CsVO₃ in Pbcm, orthorhombic, on the r2SCAN structure by evGW0 → computed minimum vertical gap between the valence and conduction bands 6.06 eV
K₃Cu₃Th₂S₇ in Cmcm, orthorhombic, on the r2SCAN structure by G0W0@HSE06 → computed minimum vertical gap between the valence and conduction bands 2.89 eV [measured: optical gap = 2.49 eV (at an unstated temperature, by optical spectroscopy)]
mixed-valence perovskite CsAuBr₃, on the r2SCAN+rVV10 structure by G0W0@r2SCAN, plus r2SCAN's shift by spin-orbit coupling → computed minimum vertical gap between the valence and conduction bands 0.94 eV [measured: optical gap = 1.6 eV (distorted perovskite, optical reflectivity)]
CuNb₃O₈ in P2₁/c, monoclinic, on the r2SCAN structure by G0W0@HSE06 → computed minimum vertical gap between the valence and conduction bands 1.75 eV [measured: smallest direct gap = 1.45 eV (powder, optical absorption edge)]
PbCu₂O₂ in C2/c, monoclinic, on the r2SCAN structure by G0W0@r2SCAN → computed minimum vertical gap between the valence and conduction bands 1.63 eV [measured: band gap = 1.7 eV (powder, optical measurement)]
m-LaVO₄, on the r2SCAN structure by G0W0@HSE06 → computed minimum vertical gap between the valence and conduction bands 5.96 eV
AgMgAsO₄ in I4̄, tetragonal by GW (G0W0@r2SCAN) → computed minimum vertical gap between the valence and conduction bands 5.37 eV, quasiparticle renormalization factor Z at the VBM 0.78, quasiparticle weight at the conduction band minimum 0.85, computed energy gap including spin-orbit interaction 4.92 eV, computed minimum vertical band gap in the presence of SOC 5.30 eV
NaLi₃U₂S₆ in C2/m, monoclinic by DFT (r2SCAN) → computed minimum vertical gap between the valence and conduction bands 0.42 eV
Sr3Cu2Sc2O5S2 in I4/mmm, on the r2SCAN structure by G0W0@r2SCAN, plus r2SCAN's shift by spin-orbit coupling → computed minimum vertical gap between the valence and conduction bands 3.31 eV [measured: band gap = 3.14 eV (undoped)]
Bi2ZnO6 in P42/mnm by GW (G0W0@HSE06) → computed minimum vertical gap between the valence and conduction bands 0.95 eV, quasiparticle renormalization factor Z at the VBM 0.72, quasiparticle weight at the conduction band minimum 0.79 [measured: band gap = 1.8 eV (approximate, n-type conducting)]
Ca₄PS₂ in Cmcm, orthorhombic by hybrid DFT (HSE06) → computed minimum vertical gap between the valence and conduction bands 0.84 eV
Li₂CeScSe₄ in P2/m, monoclinic by hybrid DFT (HSE06) → computed minimum vertical gap between the valence and conduction bands 2.24 eV
Pb2ZrTiO6 in I4mm by GW (G0W0@r2SCAN) → computed minimum vertical gap between the valence and conduction bands 4.20 eV, computed energy gap including spin-orbit interaction 3.62 eV, computed minimum vertical band gap in the presence of SOC 4.02 eV
Sr₂CuGaO₃S in P4/nmm, tetragonal by GW (G0W0@r2SCAN) → computed minimum vertical gap between the valence and conduction bands 2.47 eV, computed energy gap including spin-orbit interaction 2.45 eV, computed minimum vertical band gap in the presence of SOC 2.45 eV [measured: band gap = 2.43 eV (powder, diffuse reflectance)]
TiGe₂O₆ in C2/c, monoclinic by GW (G0W0@r2SCAN) → computed minimum vertical gap between the valence and conduction bands 5.88 eV, computed energy gap including spin-orbit interaction 5.82 eV, computed minimum vertical band gap in the presence of SOC 5.88 eV
RbAg₂SbS₄ in P3₂21, trigonal, on the r2SCAN+rVV10 structure by G0W0@HSE06 → computed minimum vertical gap between the valence and conduction bands 2.51 eV
CoP₂ in P2₁/c, monoclinic, on the r2SCAN structure by G0W0@r2SCAN → computed minimum vertical gap between the valence and conduction bands 0.80 eV [measured: band gap = 0.34 eV (powder, temperature dependence of resistivity)]
Ca5BiP2 in I4/mcm by r2SCAN+rVV10 → computed minimum vertical gap between the valence and conduction bands 0.80 eV, computed energy gap including spin-orbit interaction 0.62 eV
Na₃Co₂PdO₆ in C2, monoclinic by r2SCAN+U → computed minimum vertical gap between the valence and conduction bands 1.66 eV
Cs8Br3Cl4 in C2/m by hybrid DFT (HSE06) → computed minimum vertical gap between the valence and conduction bands 0.79 eV
Cu2MgSiS4 in Pmn21, on the r2SCAN structure by G0W0@r2SCAN, plus r2SCAN's shift by spin-orbit coupling → computed minimum vertical gap between the valence and conduction bands 3.21 eV [measured: band gap = 3.2 eV (orthorhombic)]
La₃CuGeSe₇ in P6₃, hexagonal, on the r2SCAN+rVV10 structure by G0W0@r2SCAN, plus r2SCAN's shift by spin-orbit coupling → computed minimum vertical gap between the valence and conduction bands 2.36 eV [measured: band gap = 2.0 eV (hexagonal, approximate value)]
SrAg₂GeSe₂S₂ in C2, monoclinic by GW (G0W0@r2SCAN) → computed minimum vertical gap between the valence and conduction bands 1.71 eV, computed energy gap including spin-orbit interaction 1.41 eV, computed minimum vertical band gap in the presence of SOC 1.71 eV
Ba2ZnV2O8 in P21/c, on the r2SCAN structure by G0W0@HSE06 → computed minimum vertical gap between the valence and conduction bands 6.10 eV